First-principles data

BaSrZr2O6 (space group Fm-3m, cubic) was studied in PET-OMAD-S (machine-learned potential), where its volume equals 14 Å³/atom. paraelectric LiNbO3 (space group R-3c) (+1.5% biaxial strain in the (0001) plane) was studied in GGA-PBEsol, where its lattice constant a equals 5.257 Å, its lattice constant c equals 13.50 Å, its density equals 4.560 g/cm³, its mean distance to the nearest neighbour equals 1.992 Å, its shortest distance from Li to its first shell of neighbours equals 2.019 Å and its longest distance from Li to its first shell of neighbours equals 2.019 Å. Experimentally, unstrained LiNbO3 (R-3c) has a = 5.138, c = 13.499 Å (diffraction). Experimentally, unstrained LiNbO3 (R3c) has a density of 4.6 g/cm³. Within GGA-PBE, Au2Ag4Cl5Br (space group P3m1) is found to have a lattice constant a of 4.385 Å, a lattice constant c of 20.21 Å, a density of 5.341 g/cm³ and a mean distance to the nearest neighbour of 2.591 Å. Within r²SCAN, hexagonal-diamond Ge is found to have a volume of 23 Å³/atom. As measured, Ge (Fd-3m) has a volume of 22.64 Å³/atom (298 K, diffraction). Within WC, gamma′-Fe4C (space group Pm-3m, cubic) (spin-unpolarized) is found to have a density of states within about 0.4 eV of the Fermi level of 2.015 states/eV per atom. Within GGA-PBE, Ba2N (space group R-3m) is found to have a volume of 36 Å³/atom. As measured, it has a volume of 35.03 Å³/atom (293 K, diffraction). AlB2N2As (space group Cm) was studied in revPBE+D3(BJ), where its energy of formation equals -0.5 eV/atom. Within r²SCAN, open-framework Si (Si24) is found to have a volume of 22 Å³/atom. Experimentally, Si (Fd-3m) has a volume of 20.02 Å³/atom (diffraction). Within HSE03, GeBi3SbTe7 (space group P3m1, trigonal) (remark: doubtful: the step to a band edge, which was taken from another method's bands, may not hold here) is found to have a calculated smallest direct gap of 0.509 eV. Within GGA-PBEsol, B3 AlP is found to have a static permittivity of 11. When AlP (F-43m) is measured, the static permittivity is 9.8 (300 K). GaAl2InO6 (space group R3) (+2.25% shear strain between [1-100] and [0001]) was studied in r²SCAN, where its mean distance to the nearest neighbour equals 1.917 Å, its shortest distance from Al to its first shell of neighbours equals 1.874 Å and its longest distance from Al to its first shell of neighbours equals 2.029 Å. A 2D sheet of CuNiBr4 was studied in WC, where its work function equals 5.9 eV. Within rev-vdW-DF2, H2SeO4 (space group P212121) (+1% uniaxial strain along [010], other dimensions held) is found to have a calculated band gap of 3.2 eV. PbSi7 (space group Pm, monoclinic) (using the GeSi7 cell parameters) was studied in GFN1-xTB (tight binding), where its density of states within about 0.2 eV of the Fermi level equals 0.163 states/eV per atom. Hf3VO8 (space group C2/m) was studied in GGA-PBEsol, where its mean distance from the Hf site to its 6 nearest neighbours equals 2.069 Å. Within RPBE, Mg2GeSiO6 (space group Cc) is found to have a mean electronic relative permittivity of 2.924 and a long-wavelength refractive index (mean over directions) of 1.710. Within GGA-PBE, CoPt3Ge4 (space group Pm, monoclinic) ((001) plane strained biaxially by +2.25%) is found to have an energy relative to the unstrained cell of 10.77 meV/atom and a mean in-plane stress, positive in tension of 4.784 GPa. Within GGA-PBEsol, CrB-type CaSi (pressurized to 4 GPa) (remark: doubtful) is found to have a mean Fermi velocity of 3.406 10⁵ m/s. Within GGA-PBEsol, CdAs2 (space group I4122, tetragonal) is found to have a volume of 25 Å³/atom. CaHf2O5 (space group Cmcm, orthorhombic) was studied in r²SCAN (remark: doubtful), where its hole mass (harmonic mean over directions) equals 1.624 m_e. W2MoSnS8 (space group P-6m2) was studied in optB88-vdW, where its density of states within about 0.4 eV of the Fermi level equals 0.089 states/eV per atom. A 2D sheet of CaH4MgO4 (using the CaH4CdO4 cell parameters) was studied in r²SCAN, where its ionization energy equals 5.1 eV. ordered HgSe0.5Te0.5 (space group P-4m2, tetragonal) was studied in GGA-PBE, where its bulk modulus equals 38 GPa. KLiNb2O6 (space group R3m) was studied in LDA, where its calculated smallest direct gap equals 2.100 eV. Hf3Mo3Sn2 (space group R32) (-2.4% biaxial strain in the (11-20) plane) was studied in r²SCAN, where its lattice constant c equals 8.897 Å, its density equals 12.01 g/cm³, its mean distance to the nearest neighbour equals 2.693 Å, its shortest distance from Hf to its first shell of neighbours equals 2.595 Å, its longest distance from Hf to its first shell of neighbours equals 3.389 Å and its strain normal to the (11-20) plane equals 2.561 %. Within LDA, PtIrGe (space group F-43m, cubic) is found to have a density of states within about 0.2 eV of the Fermi level of 0.315 states/eV per atom and a mean Fermi velocity of 9.750 10⁵ m/s. tetragonal WSi2 ([100] axis strained uniaxially by -1.5%) was studied in rSCAN, where its density of states within about 0.2 eV of the Fermi level equals 0.071 states/eV per atom, its energy relative to the unstrained cell equals 3.885 meV/atom and its uniaxial stress, positive in tension equals -6.364 GPa. RhIr3O8 (space group Cmmm, orthorhombic) ((001) plane strained biaxially by +2%) was studied in vdW-DF, where its volume equals 12 Å³/atom. B4PAs2Sb (space group R3m, rhombohedral) was studied in GGA-PBEsol, where its density equals 5.067 g/cm³, its mean distance to the nearest neighbour equals 2.046 Å, its lattice constant a equals 3.420 Å, its lattice constant c equals 33.57 Å and its mean distance from the B site to its 4 nearest neighbours equals 2.097 Å. Within GGA-PBE, Ba2ZrSnO6 (space group Fm-3m) (-1% biaxial strain in the (001) plane) is found to have an energy relative to the unstrained cell of 3.046 meV/atom and a mean in-plane stress, positive in tension of -3.116 GPa. ScAlO3 (space group R-3) was studied in LDA, where its energy of formation equals -3.7 eV/atom. Within GGA-PBE, gamma-MoC (space group P-6m2, hexagonal) ([0001] axis strained uniaxially by +0.5%) is found to have a lattice constant a of 2.914 Å, a lattice constant c of 2.842 Å, a density of 8.578 g/cm³, a mean distance to the nearest neighbour of 2.202 Å, a shortest distance from C to its first shell of neighbours of 2.202 Å and a longest distance from C to its first shell of neighbours of 2.202 Å. When unstrained MoC (WC type, P-6m2) is measured, the density is 8.774 g/cm³ (298 K, theoretical, from lattice constants). When unstrained MoC (γ, hexagonal, P-6m2) is measured, a = 2.9 Å.